DFT results

We ran r2SCAN+rVV10 on Ba2Mg2Bi2O (I4/mmm) and found that its E_form is -1.38 eV/atom.

When Sc2Ni2In (P4/mbm) is calculated with PBE, the cell volume per atom is 17.3 Å³/atom.

When Pd(100) homoepitaxy under −2% strain at 450 K and a deposition rate of 0.1 ML/s is calculated with PBE hop and exchange barriers with kinetic Monte Carlo, the fraction exchanged into the seed is 0.0 %.

We ran HSE06 on fourfold vacancy beside La in HfO2 at Δμ(O) = −2.4 eV (remark: Fermi level 2 eV below the conduction edge) and found that its formation energy of the defect is 4.33 eV.

We ran PBEsol on Si: silicon with 1 C, 1 N and 2 H added, and 1 Si removed, in charge state −1, structure 672ebb and found that its ΔE vs. initial structure is -1.59 eV.

We ran HSE (25% exact exchange in Si, 33% in Ge) defect energies in mass action on Ga-doped Ge (10^20.05 cm⁻³) grown at 700 °C and found that its base-10 logarithm of the hole concentration per cm³ is 20.05 and its common logarithm of the solubility per cubic centimeter is 20.56.

We ran DD-RSH-CAM with spin-orbit coupling on CsSiBr3 (P21/m) and found that its computed energy band gap is 5.32 eV.

We ran r2SCAN on an O self-interstitial in Sr2DyCu3O6 (P4/mmm) (remark: 4f moments left out) and found that its O–host binding energy for a single guest atom is 1.20 eV, its volume change on inserting one O atom is -0.5 Å³, its difference in total cell magnetic moment (with minus without one interstitial O atom) is 0.00 Bohr magnetons and its absolute value of the volume change upon addition of a single oxygen atom is 0.5 Å³.

We ran r2SCAN+D4 on cinnabar-type mercury telluride and found that its cell volume per atom is 31.5 Å³/atom. Experimentally, HgTe (F-43m) has a volume of 34.01 Å³/atom (diffraction).

When F|Si4|CN at +1.5% strain with 17×10¹² holes per cm² is calculated with LDA (charged gate), the band gap change due to the Stark effect is 14 meV, the voltage on the gate is -3.56 V and the SiO₂-equivalent thickness of the total gate capacitance is 1.78 nm.

We ran r2SCAN on Cs3YAs2O6 (P-3m1) and found that its total magnetic moment per atom is 0.00 μB/atom.

When cesium hexabromoselenate (Fm-3m) is calculated with DD-r2SCANH with spin-orbit coupling, the computed energy band gap is 3.06 eV.

When LiCuTa2S4 (R-3m) is calculated with r2SCAN, the mass density is 6.96 g cm⁻³ and the cohesive energy of the solid is 5.31 eV/atom.

When ReRh (Pmma) is calculated with r2SCAN, the mass density is 17.11 g cm⁻³, the cohesive energy of the solid is 6.70 eV/atom and the density of states at the Fermi energy is 0.45 per eV per atom.

When Li2ZrN2 (P-3m1) is calculated with r2SCAN+rVV10, the mass density is 4.40 g cm⁻³, the energy relative to the most stable decomposition products is -116 meV atom⁻¹ and the cohesive energy of the solid is 5.12 eV/atom.

When NaLaBe4N4 (I422) is calculated with HSE06, the computed energy band gap is 2.92 eV.

We ran r2SCAN on lanarkite-type Pb2O(SeO4) and found that its mass density is 7.15 g cm⁻³, its energy relative to the most stable decomposition products is -15 meV atom⁻¹ and its cohesive energy of the solid is 3.89 eV/atom.

When Ti2InN MAX phase(0001) is calculated with RPBE, the dissociative adsorption barrier of gas-phase H2 (RPBE) is 0.20 eV, the H2 dissociation TS energy (RPBE) is 0.20 eV and the dissociative chemisorption energy of H2 with fragments on neighbouring sites at the RPBE level is -2.44 eV.

We ran PBE on the (210) surface of SrPd (Pm-3m) (remark: perhaps lowered by a distortion) and found that its surface energy per unit area is 0.65 J m⁻².

We ran r2SCAN on indium phosphate (I41/amd) and found that its total magnetic moment per atom is 0.00 μB/atom.

We ran r2SCAN on LiYPtPb(210) (F-43m) and found that its surface energy per unit area is 0.99 J m⁻².

We ran r2SCAN on PdPtGe(212) (Pnma) and found that its surface energy per unit area is 1.16 J m⁻².

When Hf7Ti4N12(0001) (R-3m) is calculated with r2SCAN, the IP is 6.46 eV.

We ran r2SCAN on LaCu2P2 (I4/mmm) and found that its cell volume per atom is 17.0 Å³/atom.

When Y2Co2I (R-3m) is calculated with r2SCAN, the E_form is -0.58 eV/atom.

When CsCuZnS2 (I-4m2) is calculated with r2SCAN+rVV10, the cell volume per atom is 21.9 Å³/atom.

We ran r2SCAN on Li2AcRh3 (P6/mmm) and found that its E_form is -0.33 eV/atom.

We ran r2SCAN+rVV10 on Ti3As2S6(0001) (R-3m) and found that its surface energy per unit area is 0.16 J m⁻².

When ZnBeS2 (Pmc21) is calculated with r2SCAN (remark: without LO-TO splitting), the highest-frequency Γ mode without LO–TO splitting is 575 cm⁻¹.

When SrSiAs2 (I-42d) is calculated with r2SCAN, the E_form is -0.75 eV/atom.

When L12 Pt3Pb (Pm-3m) is calculated with r2SCAN+rVV10, the E_form is -0.13 eV/atom.

We ran r2SCAN+rVV10 on KYZnTe3 (Cmcm) and found that its total magnetic moment per atom is 0.00 μB/atom.